Simulation summary

With HSE06, we obtain for rhombohedral Al1 Ga1 Mg3 S6 (space group #160) a calculated band gap of 1.29 eV.

Calculations on rhombohedral Bi1 Cd2 O6 Sb1 (space group #148) (at the lattice parameters of Zn₂BiSbO₆) with LDA yield a calculated band gap of 1.97 eV.

Calculations on monoclinic Mg1 O2 Zn1 (space group #8) with LDA yield a calculated band gap of 1.86 eV. Experiment gives Mg0.5Zn0.5O (alloy) a band gap of 4.5 eV (film).

With HSE06, we obtain for K2PtSe2 (space group Immm) (+0.75% shear strain between [100] and [010]) a calculated band gap of 1.99 eV.

Calculations on trigonal B6 P1 Sb5 (space group #157) (+4.5% shear, axes [112̄0] and [0001]) with HSE06 yield a calculated band gap of 1.27 eV.

Calculations on trigonal As1 Ga2 P1 (space group #156) ((0001)-plane biaxial strain: -0.5%) with r²SCAN yield a calculated band gap of 1.35 eV. When unstrained As1 Ga2 P1 (alloy, F-43m) is measured, the band gap is 2.0 eV (300 K).

Calculations on CoCuAl2 (space group P4/mmm) (on the lattice of TiCuAl2) with WC yield a calculated band gap of 0.00 eV.

With mTASK, we obtain for trigonal Al3 As2 Sb1 (space group #156) (+2% equibiaxial strain in (0001), other strain components zero) a calculated band gap of 2.08 eV.

With LDA, we obtain for B1 lanthanum monoselenide a calculated band gap of 0.00 eV. In the lab, it shows a band gap of 0 eV (NaCl type, a metal, no gap).

Calculations on Sr2AsCl (space group R-3m) with DD-PBE0 yield a calculated band gap of 2.41 eV.

With LDA, we obtain for orthorhombic Mo1 N3 Sc1 (space group #40) ((100)-plane biaxial strain: +3%) a calculated band gap of 0.78 eV.

With DD-RSH-CAM, we obtain for orthorhombic Al1 Ba1 Ga1 Se4 (space group #40) a calculated band gap of 4.09 eV.

Calculations on trigonal Ir1 Li1 S2 (space group #164) with GGA-PBEsol yield a calculated band gap of 1.05 eV.

With CAM-B3LYP, we obtain for orthorhombic Sc2 Se2 Te1 (space group #71) (pressure: 2 GPa) a calculated band gap of 3.81 eV.

Calculations on cubic In1 Ni1 Rh1 Sc1 (space group #216) with LAK yield a calculated band gap of 0.00 eV.

With rev-vdW-DF2, we obtain for trigonal S3 Ta1 Te1 W1 (space group #156) a calculated band gap of 0.00 eV.

Calculations on monoclinic Cl1 S1 V1 (space group #12) with PBEsol+DMFT yield a calculated band gap of 0.00 eV.

Calculations on TiRu2RhAl2 (space group P2/m) with HSE06 yield a calculated band gap of 0.00 eV.

Calculations on tetragonal Al1 Pt2 Sb1 Ti2 (space group #122) with HSE06 yield a calculated band gap of 1.46 eV.

With HSE12, we obtain for tetragonal Ga1 Hf1 Rh2 (space group #139) a calculated band gap of 0.00 eV.

With WC, we obtain for cubic burnt lime (CaO) (space group #216) a calculated band gap of 3.27 eV. Measurements on CaO (Fm-3m) find a band gap of 6.9 eV (direct, from optical data).

With HSE06, we obtain for orthorhombic Cd1 S2 Se2 Zn3 (space group #38) a calculated band gap of 2.23 eV.

With r2SCAN0, we obtain for orthorhombic As2 In3 P1 (space group #44) a calculated band gap of 1.43 eV. Experimentally, As2 In3 P1 (alloy, F-43m) has a band gap of 0.7 eV (0 K, transmission edge and photoluminescence).

With HISS, we obtain for trigonal Cd2 Hg1 Te4 Zn1 (space group #156) (+4.5% shear, axes [0001] and [112̄0]) a calculated band gap of 1.31 eV.

With HSE06+D3(BJ), we obtain for tetragonal Bi3 O2 S3 (space group #139) a calculated band gap of 0.75 eV.

Calculations on CsMgAgS2 (space group Cmme) (-3% biaxial strain in the (010) plane) with LDA (remark: doubtful: the result may owe much to the strain of another method's geometry) yield a calculated band gap of 2.17 eV.

Calculations on tetragonal Ga1 Ir2 Pd1 (space group #123) with optB86b-vdW yield a calculated band gap of 0.00 eV.

Calculations on monoclinic Cd2 Se3 Te1 Zn2 (space group #6) with GW (G0W0 from r2SCAN) yield a calculated band gap of 1.25 eV.

With HISS, we obtain for Ti2AgIn (space group P4/mmm) a calculated band gap of 0.00 eV.

With r²SCAN, we obtain for V4Pd (space group Fmmm) a calculated band gap of 0.00 eV.

Calculations on tetragonal Si5 Sn3 (space group #121) with HSE06 yield a calculated band gap of 1.02 eV.

With HSEsol, we obtain for 3R-tantalum disulphide ((0001)-plane biaxial strain: +2%) a calculated band gap of 0.00 eV.